{"compound": "ordered In0.25Ga0.75N", "space_group": "P-4m2", "method": "DFT-PBEsol", "frequency of the lowest Γ-point optical mode (negative values denote imaginary frequencies) [1/cm]": 106.9, "mean κ_lat (T = 300 K) [W/(m·K)]": 87.57, "phonon thermal conductivity κph in the plane normal to c at 300 K [W/(m·K)]": 101.6, "c-axis κ_lat at 300 K [W/(m·K)]": 59.48, "isotropic average of the lattice thermal conductivity tensor at 300 K in the absence of isotopic disorder [W/(m·K)]": 99.71, "lab value": "In0.25Ga0.75N (alloy, P63mc): thermal conductivity = 2.8 W/(m K) (film, 608 nm, 295 K, time-domain thermoreflectance)"}
{"compound": "AgZn", "space_group": "P4/nmm", "method": "DFT-HSE06", "calculated energy band gap [eV]": 0.00, "lab value": "AgZn (phase not stated): band gap = 0 eV (metallic, no gap)"}